DFT results

tetragonal ordered Mg$_{0.5}$Hg$_{0.5}$Se in I$\bar{4}$2d by r2SCAN+rVV10 => net magnetic moment μ 0.00 μ_B/atom
ScMnSi in Pnma by r²SCAN => crystallographic density D$_x$ 4.28 g/cm³, energy above the lowest-energy combination of other phases -35 meV/atom, cohesive energy (E$_{coh}$) 4.65 eV/atom, density of states at the Fermi level 0.61 per eV per atom; vs measured: ScMnSi (Fe2P type, P-62m): density = 4.44 g/cm³ (X-ray density, X-ray diffraction)
tetragonal CuPd$_2$Ni$_5$ in P4/mmm by GGA-PBEsol => atomic volume 11.6 Å3/atom
triclinic Ti$_2$GeWN$_6$ in P$\bar{1}$ by r²SCAN => formation energy -0.92 eV/atom
hexagonal Be$_4$MoSc in P6$_3$/mmc by r²SCAN => crystallographic density D$_x$ 4.23 g/cm³, energy above the lowest-energy combination of other phases 157 meV/atom, cohesive energy (E$_{coh}$) 4.24 eV/atom, density of states at the Fermi level 0.42 per eV per atom
CuBe2GaS4 in I-4 by the RPA on formation and cohesion (on r2SCAN's orbitals) => RPA formation energy -1.03 eV/atom, E$_{coh}$ (RPA) 3.94 eV/atom
monoclinic lanthanum nickel manganite (La$_2$NiMnO$_6$) in P2$_1$/c by r2SCAN+U => highest magnetic moment on any atom 2.73 μ_B, saturation magnetic polarisation J$_s$ 0.50 T, ferromagnetic stabilization energy relative to the lowest competing magnetic order 30 meV per magnetic atom; vs measured: saturation moment per atom = 0.45 μB (cation-ordered double perovskite, powder, 5 K, magnetometry); La2NiMnO6 (double perovskite): ordered moment = 3 μB (ceramic, for Mn, neutron diffraction)
rhombohedral Mg$_7$B in R$\bar{3}$m by r²SCAN => net magnetic moment μ 0.00 μ_B/atom
monoclinic bismuth diselenide (BiSe$_2$) in C2/m by a learned potential, on a structure that the potential relaxed and DFT didn't => volume of the MLFF-optimized structure without DFT optimization 27.28 Å3/atom, energy of formation ΔE$_f$ from a machine-learned interatomic potential at the geometry optimized with that potential rather than DFT -0.259 eV/atom, ΔE$_{MLIP}$ vs. competing phases (MLIP-relaxed, not DFT-relaxed) 7 meV/atom
Mn2VS3 in R-3m by r2SCAN+rVV10 => formation energy -1.17 eV/atom
half-Heusler NiMnAs by r²SCAN => net magnetic moment μ 1.34 μ_B/atom
Mn2Zn3Sb4 in P21 by r2SCAN+rVV10 => crystallographic density D$_x$ 6.67 g/cm³, energy above the lowest-energy combination of other phases 77 meV/atom, cohesive energy (E$_{coh}$) 2.63 eV/atom, density of states at the Fermi level 0.24 per eV per atom
GeSi2O2 in P42/mnm by r²SCAN => atomic volume 18.0 Å3/atom
tetragonal AlZnMn$_2$ in P4/mmm by r2SCAN, by a search for non-collinear orders => total magnetization from a noncollinear calculation 0.00 μB per formula unit
trigonal RhCuS$_2$ in P3m1 by r²SCAN => net magnetic moment μ 0.00 μ_B/atom
Cu4AlP2 in Amm2 by r2SCAN+rVV10 => formation energy -0.09 eV/atom